DFT results

DFT-HSE06 gives InAgGeSe4 (space group No. 82) a cell length a of 5.861 Å, a lattice constant c of 11.01 Å, a density of 5.370 g/cm3, an average nearest-neighbor distance ⟨dNN⟩ of 2.453 Å, a d_min(Se–first shell) of 2.375 Å and a maximum distance from Se to its first-shell neighbors of 2.684 Å.

DFT-r2SCAN predicts that YCuInGa4 (space group P4/mmm) has a formation energy of -0.32 eV/atom.

PBEsol+SOC predicts that TaGdO4 (space group No. 13) ((001) plane strained biaxially by +2%, remaining dimensions unchanged) has a highest spin moment of any atom of 6.745 μ_B and a magnitude of the largest atomic orbital magnetic moment of 0.016 μ_B.

LAK predicts that InLuO3 (space group No. 74) has a computed band gap Eg of 2.61 eV.

DFT-PBEsol predicts that SnZnAg2 (space group No. 65) has an average volume per atom of 18.2 A^3/atom.

DFT-PBEsol predicts that chalcopyrite AlAgS2 (+2% strain along the [001] axis, no transverse cell relaxation) has a static k value of 8.4.

r2SCAN+D3(BJ)-ATM predicts that BiYNa2O4 (space group No. 10) (under 2.5 GPa) has a static k value of 44.5.

DFT-r2SCAN gives SrPt5 (space group P6/mmm) a cell length a of 5.449 Å, a lattice constant c of 4.359 Å, a density of 15.75 g/cm3 and an average nearest-neighbor distance ⟨dNN⟩ of 2.764 Å. In the lab, SrPt5 (P6/mmm) shows a = 5.397, c = 4.364 Å (diffraction) and a density of 16.14 g/cm³ (Cu5Ca type).

WC predicts that SrGa2H2 (space group P-3m1) has an electronic density of states near the Fermi level (within about 0.2 eV) of 0.048 states/eV per atom.

r2SCAN+rVV10 gives PdSiS3 (space group No. 12) a hole conductivity effective mass (directional harmonic mean) of 1.377 m0 and a highest phonon frequency at q = 0 for the cell used in the calculation of 569.8 cm⁻¹.

DFT-r2SCAN gives AgNaF6 (space group No. 166) (under 1.5 GPa) a cell length a of 7.249 Å, a lattice constant c of 6.623 Å, a density of 4.046 g/cm3, an average nearest-neighbor distance ⟨dNN⟩ of 1.980 Å and an average nearest-neighbor distance at the 12-coordinate Na site of 2.657 Å.

DFT-PBEsol gives PbK2S2O8 (space group No. 166) an average volume per atom of 13.9 A^3/atom. As measured, PbK2S2O8 (R-3m) has a volume of 13.72 Å³/atom (diffraction).

DFT-PBEsol predicts that Zn2AuBaSi (space group No. 107) (remark: without LO-TO splitting) has a highest phonon wavenumber at q = 0 (without LO–TO splitting) of 263 cm⁻¹.

BEEF-vdW gives ordered Sr0.5Ca0.5Ir2Ge2 (space group No. 65) ((001) plane strained biaxially by +1.5%, remaining dimensions unchanged) an electronic density of states near the Fermi level (within about 0.2 eV) of 0.281 states/eV per atom, a total energy per atom referenced to zero strain of 5.784 meV atom⁻¹ and a direction-averaged in-plane stress σip (positive for tension) of 3.279 GPa.

DFT-r2SCAN predicts that RbKNa4H6 (space group C2/m) has a highest phonon frequency at q = 0 for the cell used in the calculation of 938.1 cm⁻¹ and a formation energy referenced to the Immm phases of KNa2H3 and RbNa2H3 of 1.570 meV atom⁻¹.

r2SCAN-L gives NaICl6 (space group No. 148) a hole conductivity effective mass (directional harmonic mean) of 3.919 m0.

DFT-PBEsol gives scheelite-type VYO4 an average volume per atom of 11.6 A^3/atom. Experiment gives VYO4 (I41/amd) a volume of 13.28 Å³/atom (diffraction).

PET-MAD-S 1.6 (machine-learned potential) gives LaNaTe2 (space group No. 160) an average volume per atom of 35.7 A^3/atom.

DFT-PBEsol predicts that Si3GeSn2 (space group I-4m2) has a computed band gap Eg of 0.19 eV.

PBEsol+D3 predicts that cubic CsCdCl3 (space group Pm-3m) has an average volume per atom of 27.8 A^3/atom. Experiment gives it a volume of 28.12 Å³/atom (diffraction).

SevenNet-l3i5 (machine-learned potential) gives Sr2LaBiO6 (space group R-3) a formation energy of -2.38 eV/atom.

OFR2 gives ordered Cs0.5Na0.5MgAs (space group No. 99) an electron effective mass of 0.16 m0.

rev-vdW-DF2 gives PbHf3O8 (space group No. 71) ((001) plane strained biaxially by -3%, remaining dimensions unchanged) a total energy per atom referenced to zero strain of 41.06 meV atom⁻¹ and a direction-averaged in-plane stress σip (positive for tension) of -18.44 GPa.

PET-OMAD-S+D3(BJ) (machine-learned potential) gives GaBP2 (space group P3m1) (+1.5% biaxial strain in the (0001) plane) an average volume per atom of 15.5 A^3/atom.

DFT-HSE06 predicts that TiCuAl (space group Imma) (remark: without LO-TO splitting) has a highest phonon wavenumber at q = 0 (without LO–TO splitting) of 485 cm⁻¹.

PET-OMAD-S (machine-learned potential) predicts that BiNa3S4 (space group No. 121) has a B0 of 23 GPa.

DFT-r2SCAN predicts that CN (space group No. 58) ((010) in-plane biaxial strain of -3%) (remark: without LO-TO splitting) has a highest phonon wavenumber at q = 0 (without LO–TO splitting) of 1442 cm⁻¹. In the lab, unstrained CN (Pbca) shows a highest zone-centre phonon of 2340 cm⁻¹ (20 K, Raman spectroscopy).

MS0 predicts that ZnCd2CaSe4 (space group No. 160) (under 2 GPa) has a computed band gap Eg of 1.25 eV.

DFT-r2SCAN gives CsRbAuF6 (space group Cm) (+2% biaxial strain in the (010) plane) a lowest zone-center optical phonon frequency (negative if imaginary) of 52.79 cm⁻¹.

rVV10 predicts that VNO2F6 (space group Cmmm) (at 3 GPa) (remark: doubtful: it relaxed to a cell whose proportions differ from the given one's by over 8%) has a computed band gap Eg of 3.00 eV.

HISS gives Ag2MgSr3 (space group No. 123) an electronic density of states near the Fermi level (within about 0.4 eV) of 0.695 states/eV per atom.

DFT-r2SCAN predicts that AuIr2ScB2 (space group No. 65) has an average volume per atom of 13.6 A^3/atom.